DFT results

formula & symmetry & system & method & remark & result & measured \\
\hline
tetragonal Cu$_{3}$AsSe$_{4}$ & #121 & phosphorus replacing copper (PCu) (site 2 of 2), 1 in 12 & DFT-LDA & - & density of electronic states g(E) within roughly 0.4 eV on either side of the Fermi level 0.397 states/eV per atom & - \\
tetragonal Mg$_{2}$Au$_{2}$Ag & #127 & - & HSE06 hybrid DFT & - & density of electronic states g(E) within roughly 0.4 eV on either side of the Fermi level 0.271 states/eV per atom & - \\
tetragonal Mn$_{2}$FePtNi$_{2}$ & #99 & - & r2SCAN meta-GGA & - & net magnetization 2.15 μ_B/atom & - \\
Mg4CdZn3O8 & P3m1 & neutral Zn-on-Mg antisite (site 4 of 4), 48-atom cell, from the pure elements & DFT-LDA & doubtful: it includes the strain energy of another functional's geometry & energy of formation 2.13 eV & - \\
hexagonal Ba$_{3}$In$_{3}$Ga$_{2}$ & #194 & neutral vacancy on the barium sublattice (VBa) (14-fold site), 32-atom cell, from the pure elements & HSE06 hybrid DFT & doubtful: it includes the strain energy of another functional's geometry & energy of formation 2.20 eV & - \\
tetragonal La$_{5}$NS$_{4}$(110) surface & #139 & 11.5 Å film & DFT (PBEsol) & - & density of electronic states g(E) within roughly 0.2 eV on either side of the Fermi level 0.490 states/eV per atom & - \\
hexagonal Y$_{5}$Ge$_{3}$ & #193 & chromium replacing germanium (CrGe), 1 in 12 & DFT (PBEsol) & - & density of electronic states g(E) within roughly 0.4 eV on either side of the Fermi level 0.751 states/eV per atom; spin polarization around the Fermi energy -7.70 %; largest on-site spin moment 3.176 μB & - \\
monoclinic Ag$_{7}$In$_{2}$Sn & #8 & - & r2SCAN meta-GGA & doubtful & mixing enthalpy with respect to C2/m Ag$_{7}$Sn$_{3}$ and C2/m Ag$_{7}$In$_{3}$ -1.272 meV per atom & - \\
CoAlGe & P4/nmm & - & DFT (PBEsol) & without LO-TO splitting & highest phonon wavenumber at q = 0 (without LO–TO splitting) 362 cm⁻¹ & - \\
orthorhombic Hf$_{2}$Ti$_{2}$Mn$_{3}$Ir & #47 & - & vdW-DF-cx & - & net magnetization 0.13 μ_B/atom & - \\
monoclinic Mg$_{2}$Hg$_{2}$TeSe$_{3}$ & #6 & - & PET-OMAD-S (machine-learned potential) & - & transverse acoustic velocity v$_{T}$ in polycrystalline form 1.480 km/s; Debye temperature from elastic wave velocities 161.7 K & - \\
Fe2Co5Ni4Pd & C2/m & - & PET-OMat-S (machine-learned potential) & - & Hill-averaged shear modulus G$_{H}$ 81.95 GPa; VRH Young's modulus 213.1 GPa; maximum phonon frequency at Γ (simulation cell) 261.2 cm⁻¹; mixing enthalpy with respect to C2/m Fe$_{2}$Co$_{5}$Ni$_{5}$ and C2/m Fe$_{2}$Co$_{5}$Pd$_{5}$ 6.800 meV per atom; Poisson's ratio from the Hill-averaged bulk and shear moduli 0.300; longitudinal wave speed c$_{L}$ in a polycrystal 5.623 km/s & - \\
hafnium disilicide (HfSi$_{2}$) & - & (0001) thin film, about 11 Å thick, with V for the outermost Hf & HSE06 hybrid DFT & - & calculated energy band gap 0.00 eV & - \\
tetragonal Mg$_{3}$Sc$_{12}$Zr & #123 & hafnium replacing scandium (HfSc) (site 2 of 5), 1 in 24 & r2SCAN meta-GGA & - & substitutional energy 0.02 eV & - \\
orthorhombic BaAu$_{2}$GeTe$_{4}$ & #23 & silicon replacing germanium (SiGe), 1 in 4 & HSE06 hybrid DFT & doubtful: it includes the strain energy of another functional's geometry & substitutional energy -0.13 eV & - \\
tetragonal Mg$_{2}$Pd(100) surface & #140 & 9.5 Å film & DFT (PBEsol) & - & surface energy per unit area 1.31 J m⁻² & - \\
hexagonal CaAu$_{3}$Zn$_{3}$(0001) surface & #176 & 6.3 Å film & r2SCAN meta-GGA & - & E$_{vac}$ − E$_{F}$ 3.51 eV & - \\
monoclinic lutetium disilicate (Lu$_{2}$Si$_{2}$O$_{7}$) & #12 & sulfur replacing oxygen (SO) (site 3 of 3), 1 in 28 & DFT (PBEsol) & doubtful: the cell isn't fully relaxed & calculated largest E$_{g}$ near the Fermi energy 3.910 eV; calculated HOMO-LUMO gap 3.910 eV & undoped Lu2Si2O7 (C2/m): optical gap = 7.15 eV (10 K, exciton peak in synchrotron VUV luminescence excitation) \\
trigonal Cd$_{3}$Zn$_{3}$Se$_{5}$Te & #156 & gold replacing zinc (AuZn) (site 2 of 3), 1 in 12 & optB88-vdW & doubtful & total spin moment m$_{s}$ of the cell 0.246 μB; largest on-site spin moment 0.058 μB & - \\
YMnAu$_{4}$ & - & (110) thin film, about 8 Å thick & r2SCAN meta-GGA & - & calculated energy band gap 0.00 eV & - \\
orthorhombic MnCo$_{3}$Ga$_{2}$(010) surface & #65 & 5.9 Å film & r2SCAN meta-GGA & doubtful & surface energy per unit area 1.40 J m⁻² & - \\
rhombohedral Sc$_{4}$PtNi$_{2}$Au(11-20) surface & #166 & 6.8 Å film & PET-OMat-S (machine-learned potential) & - & surface energy per unit area 1.14 J m⁻² & - \\
rhombohedral CdSnAsSb & #160 & - & DFT (PBEsol) & - & C33 73.26 GPa; C44 12.20 GPa; Poisson's ratio from the Hill-averaged bulk and shear moduli 0.334; longitudinal wave speed c$_{L}$ in a polycrystal 3.433 km/s; transverse acoustic velocity v$_{T}$ in polycrystalline form 1.714 km/s; Debye temperature from elastic wave velocities 182.4 K & - \\
tetragonal U$_{2}$PtC$_{2}$(110) surface & #139 & 9.8 Å film & DFT (PBEsol) & - & surface energy per unit area 1.62 J m⁻² & - \\
tetragonal V$_{7}$Rh(100) surface & #139 & 6.3 Å film & HSE06 hybrid DFT & - & calculated energy band gap 0.00 eV & - \\
rhombohedral NbAu$_{2}$Ag(11-20) surface & #160 & 4.4 Å film & MACE-MPA-0 (machine-learned potential) & - & surface energy per unit area 1.15 J m⁻² & - \\
cubic Fr$_{2}$LiInCl$_{6}$ & #225 & neutral vacancy on the francium sublattice (VFr), 30-atom cell & r2SCAN meta-GGA & - & average outward movement of the atoms coordinating the defect site 0.009 angstrom; largest displacement of a host atom 0.182 angstrom & - \\
cubic HfZrZn$_{4}$ & #216 & gallium replacing zinc (GaZn), 1 in 16 & DFT (PBEsol) & - & substitutional energy -0.56 eV & - \\
orthorhombic TaPt$_{2}$ & #62 & - & DFT (PBEsol) & - & atomic volume 15.6 A^3/atom & TaPt2 (Cmcm): volume = 15.90 Å³/atom (diffraction) \\
tetragonal Nb$_{2}$NiPtSi$_{4}$ & #115 & - & r2SCAN meta-GGA & - & density ρ 7.921 g/cm3; average nearest-neighbor distance 2.513 angstrom; average distance between Ni and its 8 nearest neighbours 2.482 angstrom; average distance between Pt and its 8 nearest neighbours 2.482 angstrom & - \\
CaMnNiP2 & I-4m2 & (100) surface, 3.8 Å film & rMS-RPBEl & - & density of electronic states g(E) within roughly 0.2 eV on either side of the Fermi level 0.512 states/eV per atom; spin polarization around the Fermi energy -36.39 %; largest on-site spin moment 3.207 μB & - \\
monoclinic Sr$_{3}$NiAu(110) surface & #12 & 12.0 Å film & DFT (PBEsol) & - & density of electronic states g(E) within roughly 0.2 eV on either side of the Fermi level 0.835 states/eV per atom & - \\